According to r²SCAN, zinc-blende InP (F-43m) has an atomic volume of 25.7 Å³ per atom. Experimentally, it has a volume of 25.27 Å³/atom (diffraction).